| compound | space group | system | method | remark | result | expt. |
|---|---|---|---|---|---|---|
| Cu₃HfO₁₂Ta₃ | R3̄ | - | r2SCAN meta-GGA | the magnetic order is undecided | net magnetic moment μ 0.1 Bohr magnetons per atom | - |
| Ag₅F₄I | C2/m | - | HSE06 hybrid DFT | - | computed smallest direct gap 1.20 eV | - |
| MgAl2O4 | I41/amd | (001) surface | r2SCAN meta-GGA | - | ionization energy 5.8 eV | - |
| Tl3Y5O12 | R-3 | - | HSE06 hybrid DFT | - | computed bandgap energy 2.8 eV | - |
| magnesium sulfite | R3̄ | - | r2SCAN+U, scaled to measurement | - | r²SCAN+U emission energy E_em of Mn²⁺ 1.88 eV | - |
| OSeZr | P2₁3 | - | HSE06 hybrid DFT | - | computed smallest direct gap 3.61 eV; computed band gap including spin-orbit coupling 2.80 eV | - |
| SmIr2Si2 | I4/mmm | - | r2SCAN meta-GGA | - | shear modulus G 115 GPa; Young's modulus E 285 GPa | - |
| Ca₃Lu₈O₁₆Sr | Pmn2₁ | site: Ca1 | r2SCAN+U, at the excited state's structure | - | depth of the Ce³⁺ 5d level below the conduction band minimum 0.92 eV | - |
| MoSb2O8 | P21 | - | r2SCAN meta-GGA | - | density ρ 5.99 g/cm^3; energy above the lowest-energy combination of other phases 24 meV per atom; E_coh per atom 4.67 eV per atom | - |
| NSTh₂ | R3̄m | - | r2SCAN meta-GGA | - | ΔH_f -1.9 eV per atom | - |
| Cu₂MoO₄ | Pn3̄m | - | HSE06 hybrid DFT | - | computed smallest direct gap 4.04 eV; computed band gap including spin-orbit coupling 3.95 eV; density ρ 1.73 g/cm^3; energy above the lowest-energy combination of other phases 37 meV per atom | - |
| O₂SbTl | C2/c | - | r2SCAN meta-GGA | - | ΔH_f -1.2 eV per atom | - |
| Lu2Bi2In2S9 | P21/m | - | r2SCAN+rVV10 | - | density ρ 5.92 g/cm^3; energy above the lowest-energy combination of other phases 20 meV per atom; E_coh per atom 4.32 eV per atom | - |
| scheelite gadolinium vanadate | - | - | r2SCAN meta-GGA | - | shear modulus G 61 GPa; Young's modulus E 162 GPa | - |
| K3SrCaY3Mn4O16 | P-1 | - | r2SCAN meta-GGA | - | ΔH_f -2.7 eV per atom | - |
| ScTe₄Zn₂ | C2/m | - | r2SCAN+rVV10 | - | maximum local magnetic moment 0.13 μ_B; μ_0M 0.00 T; modulus of the electron spin polarization P(E_F) 0.00 %; energy change from FM to the most stable non-FM ordering -12 meV per magnetic atom | - |
| MnSiTi | Pnma | - | r2SCAN meta-GGA | - | cell volume per atom 14 Å³/atom | - |
| 2H-CuO₂Y | - | - | r2SCAN meta-GGA | - | cell volume per atom 15 Å³/atom | - |
| Bi₂Cs₄O₅ | Cmcm | - | r2SCAN+rVV10 | - | ΔH_f -1.5 eV per atom | - |
| CaOs₂ | P6₃/mmc | - | r2SCAN meta-GGA | - | ΔH_f 0.1 eV per atom | - |
| tricalcium tungstate | R3 | against: GaN | G₀W₀@r2SCAN | - | one-shot GW band gap 5.66 eV | Ca3WO6 (P21/c): band gap 3.6 eV (powder, diffuse reflectance) |
| Cd₁₅Ge₁₆N₃₂Sn | P1 | - | r2SCANh | - | cell volume per atom 13 Å³/atom | - |
| YbIr2Ge2 | P4/nmm | - | r2SCAN meta-GGA | - | cell volume per atom 18 Å³/atom | - |
| Pt4AgAu | P3m1 | - | r2SCAN meta-GGA | - | net magnetic moment μ 0.0 Bohr magnetons per atom | - |
| monoclinic yttrium oxide | C2/m | (201̄) surface | PET-MAD, on structures that it relaxed and DFT didn't | on (20−1), nearest to O and Y | dissociative adsorption barrier of gas-phase H₂ (MLIP, on MLIP-relaxed structures) 0.71 eV; transition-state energy for H₂ dissociation (MLIP energies and geometries) 0.71 eV; co-adsorption energy of neighbouring H₂ fragments from a machine-learning interatomic potential at its own optimised geometries 0.50 eV | - |
| Li31Zr16N31 | P3m1 | - | r2SCAN meta-GGA | - | bulk modulus B_0 138 GPa | - |
| Na2Si2O5 | Pbcm | - | r2SCAN meta-GGA | - | surface energy weighted by Wulff facet area fractions 0.45 J/m2; dominant facet family's share of the equilibrium crystal shape (ECS) area 42 %; flatness of the equilibrium crystal shape 1.05; equilibrium crystal shape (ECS) elongation 3.64; equilibrium morphology sphericity 0.71; formation energy of a 5 nm nanoparticle -2.647 eV per atom | - |
| Li₂N₅Ti₄ | P3̄m1 | - | r2SCAN meta-GGA | - | density ρ 4.56 g/cm^3; energy above the lowest-energy combination of other phases 25 meV per atom; E_coh per atom 5.78 eV per atom; D(E_F) 0.30 per eV per atom | - |
| tellurium dioxide | P2₁2₁2₁ | - | HSE06 hybrid DFT | - | computed bandgap energy 4.3 eV | TeO2 (P41212): optical gap 3.5 eV |
| Hf₂N₉Ti₆W | R3m | - | r2SCAN meta-GGA | - | ΔH_f -1.7 eV per atom | - |
| tantalum dioxyfluoride | P6/mmm | - | r2SCAN meta-GGA | - | cell volume per atom 16 Å³/atom | - |
| Al₃C₃La | P6₃/mmc | - | r2SCAN meta-GGA | - | net magnetic moment μ 0.0 Bohr magnetons per atom | - |